DFT results

tetragonal Sr16CuCr7Sb8O48 (space group I4/m) was studied in r2SCAN+U (remark: the magnetic order is undecided), where its maximum local magnetic moment equals 2.43 μ_B, its magnetic polarization J equals 0.23 T and its energy by which FM order is favored over the best competing order equals -15 meV per magnetic atom.

Within r²SCAN, half-Heusler MnPtSn (space group F-43m) is found to have a maximum local magnetic moment of 4.09 μ_B, a magnetic polarization J of 0.77 T, a Fermi-level spin polarization magnitude of 25 % and an energy by which FM order is favored over the best competing order of 8 meV per magnetic atom. Experiment gives it an ordered moment of 3.52 μB (cubic half-Heusler, for Mn, 2 K, powder neutron diffraction) and a saturation moment per atom of 1.17 μB (ground state).

orthorhombic TaFeSi (space group Pnma) was studied in r²SCAN, where its maximum local magnetic moment equals 2.17 μ_B, its magnetic polarization J equals 0.00 T, its Fermi-level spin polarization magnitude equals 0.00 % and its energy by which FM order is favored over the best competing order equals -81 meV per magnetic atom.

monoclinic MnFe5Al4 (space group C2/m) was studied in r²SCAN, where its maximum local magnetic moment equals 3.45 μ_B, its magnetic polarization J equals 0.00 T and its Fermi-level spin polarization magnitude equals 0.00 %.

Within r2SCAN+U, ZnNi2O4 (space group I41/a) is found to have a maximum local magnetic moment of 1.00 μ_B, a magnetic polarization J of 0.34 T and an energy by which FM order is favored over the best competing order of 8 meV per magnetic atom.

orthorhombic Ba2LaCu2CoO7 (space group Ima2) was studied in r²SCAN, where its maximum local magnetic moment equals 2.68 μ_B, its magnetic polarization J equals 0.01 T, its Fermi-level spin polarization magnitude equals 75 % and its energy by which FM order is favored over the best competing order equals -84 meV per magnetic atom.

cubic CuMn2Te4 (space group Fd-3m) was studied in r²SCAN, where its maximum local magnetic moment equals 3.95 μ_B, its magnetic polarization J equals 0.46 T, its Fermi-level spin polarization magnitude equals 75 % and its energy by which FM order is favored over the best competing order equals 65 meV per magnetic atom.

hexagonal perovskite Ba8CoNb6O24 was studied in r²SCAN (remark: the magnetic order is undecided), where its maximum local magnetic moment equals 2.61 μ_B, its magnetic polarization J equals 0.06 T and its energy by which FM order is favored over the best competing order equals 0.0 meV per magnetic atom.

Within r²SCAN, cubic Ce4Sb3 (space group I-43d) (remark: the magnetic order is undecided) is found to have a maximum local magnetic moment of 1.33 μ_B, a magnetic polarization J of 0.36 T and a Fermi-level spin polarization magnitude of 81 %. As measured, it has an ordered moment of 1.24 μB (for Ce, roughly, at 2 K, by neutron diffraction).

Within r²SCAN, hexagonal GdHg3 (space group P6_3/mmc) is found to have a maximum local magnetic moment of 7.20 μ_B, a magnetic polarization J of 0.00 T, a Fermi-level spin polarization magnitude of 0.00 % and an energy by which FM order is favored over the best competing order of -13 meV per magnetic atom.

Within r²SCAN, rhombohedral Sr3Co2O6 (space group R-3c) (remark: the magnetic order is undecided) is found to have a maximum local magnetic moment of 2.85 μ_B, a magnetic polarization J of 0.00 T and an energy by which FM order is favored over the best competing order of 0.0 meV per magnetic atom. Experiment gives Sr3Co2O6 (R-3c) a saturation moment per atom of 0.4091 μB (powder, in a saturating field, SQUID magnetometry).

Within r2SCAN+rVV10, orthorhombic Gd3RuO7 (space group Cmcm) (remark: the magnetic order is undecided) is found to have a maximum local magnetic moment of 6.87 μ_B, a magnetic polarization J of 0.33 T and an energy by which FM order is favored over the best competing order of -8 meV per magnetic atom.

Pr2Co14Al3 (space group R-3m) was studied in r²SCAN (remark: 4f moments left out), where its maximum local magnetic moment equals 1.84 μ_B, its magnetic polarization J equals 0.98 T, its Fermi-level spin polarization magnitude equals 56 % and its energy by which FM order is favored over the best competing order equals 63 meV per magnetic atom.

triclinic Ba4Sn11RuO16 (space group P1) was studied in r²SCAN, where its maximum local magnetic moment equals 1.19 μ_B, its magnetic polarization J equals 0.00 T and its energy by which FM order is favored over the best competing order equals -4 meV per magnetic atom.

trigonal NiIr2F9 (space group P321) was studied in r²SCAN (remark: the magnetic order is undecided), where its maximum local magnetic moment equals 1.72 μ_B, its magnetic polarization J equals 0.23 T, its Fermi-level spin polarization magnitude equals 100 % and its energy by which FM order is favored over the best competing order equals 2 meV per magnetic atom.

Within r²SCAN, tetragonal FeNiPt2 (space group P4/mmm) is found to have a maximum local magnetic moment of 3.48 μ_B, a magnetic polarization J of 1.11 T and a Fermi-level spin polarization magnitude of 52 %.

Within r2SCAN+U, BaCo3(P2O7)2 (space group P21/c) is found to have a maximum local magnetic moment of 2.64 μ_B, a magnetic polarization J of 0.00 T and an energy by which FM order is favored over the best competing order of -2 meV per magnetic atom.

Within r²SCAN, tetragonal NdScSi (space group I4/mmm) (remark: 4f moments left out) is found to have a maximum local magnetic moment of 0.25 μ_B, a magnetic polarization J of 0.16 T, a Fermi-level spin polarization magnitude of 44 % and an energy by which FM order is favored over the best competing order of 13 meV per magnetic atom.

monoclinic GdFe3Al9 (space group C2/m) was studied in r²SCAN, where its maximum local magnetic moment equals 7.19 μ_B, its magnetic polarization J equals 0.13 T, its Fermi-level spin polarization magnitude equals 18 % and its energy by which FM order is favored over the best competing order equals -21 meV per magnetic atom.

tetragonal Mg2FeIr5B2 (space group P4/mbm) was studied in r2SCAN+rVV10, where its maximum local magnetic moment equals 3.25 μ_B, its magnetic polarization J equals 0.00 T, its Fermi-level spin polarization magnitude equals 0.00 % and its energy by which FM order is favored over the best competing order equals -27 meV per magnetic atom.

orthorhombic Mn2RhPb3 (space group Cmmm) was studied in r²SCAN, where its maximum local magnetic moment equals 3.93 μ_B, its magnetic polarization J equals 0.00 T, its Fermi-level spin polarization magnitude equals 0.00 % and its energy by which FM order is favored over the best competing order equals -38 meV per magnetic atom.

Within r2SCAN+U, Mn2FeReO6 (space group P21/c) is found to have a maximum local magnetic moment of 4.14 μ_B, a magnetic polarization J of 0.00 T and an energy by which FM order is favored over the best competing order of -43 meV per magnetic atom. Experiment gives it an ordered moment of 4.86 μB (for Fe, 1.5 K, neutron powder diffraction) and a saturation moment per atom of 0.5 μB (magnetisation).

Within r²SCAN, tetragonal FeBe3Cd4Sn8P16 (space group I-4) is found to have a maximum local magnetic moment of 3.02 μ_B, a magnetic polarization J of 0.00 T and an energy by which FM order is favored over the best competing order of -21 meV per magnetic atom.

orthorhombic FeSb3O7 (space group C222_1) was studied in r2SCAN+rVV10, where its maximum local magnetic moment equals 3.78 μ_B, its magnetic polarization J equals 0.00 T and its energy by which FM order is favored over the best competing order equals -107 meV per magnetic atom.